Computed values

We ran WC on the (110) surface of α-CsCl (Pm-3m) (11.5 Å film) and found that its electron affinity is 0.84 eV.

We ran DFT (LDA) on a two-dimensional crystal of PbSnO2 (P4mm) (1L nanosheet) (remark: doubtful) and found that its electron affinity is 3.03 eV.

We ran DFT (LDA) on the (10-10) surface of wurtzite BeO (P63mc) (9.3 Å film) and found that its electron affinity is 1.63 eV. In the lab, BeO (P63mc) shows an electron affinity of 1.5 eV.

When a two-dimensional crystal of BiSbTe3 is calculated with DFT (r2SCAN) (remark: doubtful), the electron affinity is 4.25 eV.

We ran DFT-PBEsol on a (100) slab of Cd4ZnS3Se2 (Imm2) (8.2 Å thick film) and found that its electron affinity is 4.26 eV.

When a sheet of AuAsP2Se7 (C2) (1 layer) is calculated with PBE+D3(BJ) (remark: doubtful), the electron affinity is 4.19 eV.

When a (11-20) slab of GaAlSb2 (P3m1) (6.5 Å thick film) is calculated with HSE06@PBE, the electron affinity is 4.36 eV.

When the (11-20) surface of w-BN (P63mc) (7.7 Å film) is calculated with HSE06@PBE, the electron affinity is 2.08 eV. In experiments on BN (cubic, F-43m), the electron affinity is -0.3 eV.

We ran DFT (LDA) on a (110) film of TlI (about 15 Å thick, with Rb for the outermost Tl) and found that its electron affinity is 2.95 eV.

We ran PBE0@PBE on a (001) slab of rutile SnO2 (6.4 Å thick film) and found that its electron affinity is 5.52 eV. Experimentally, SnO2 (P42/mnm) has an electron affinity of 4.9 eV.

We ran DFT (LDA) on the (110) surface of MgTe (F-43m) (16.1 Å film) and found that its electron affinity is 3.72 eV.

We ran DFT-PBE on a (110) slab of chalcopyrite AgInSe2 (10.9 Å thick film) and found that its electron affinity is 4.70 eV.

When a neutral Se-on-S antisite (site 3 of 5) in a sheet of TiSn3S7Se (36-atom cell) is calculated with DFT-PBEsol, the electron affinity is 5.95 eV.

We ran DFT-PBE on a (11-20) slab of Na2PtC2 (P-3m1) (4.5 Å thick film) and found that its electron affinity is 2.14 eV.

We ran PBE+D3(BJ) on a two-dimensional crystal of HfPt2S6 (C2/m) (2-layer slab) and found that its electron affinity is 4.85 eV.

We ran rev-vdW-DF2 on a two-dimensional crystal of alpha-GeSe (4-layer slab) and found that its electron affinity is 3.92 eV. When GeSe (Pnma) is measured, the electron affinity is 4.27 eV (ionisation energy less the band gap).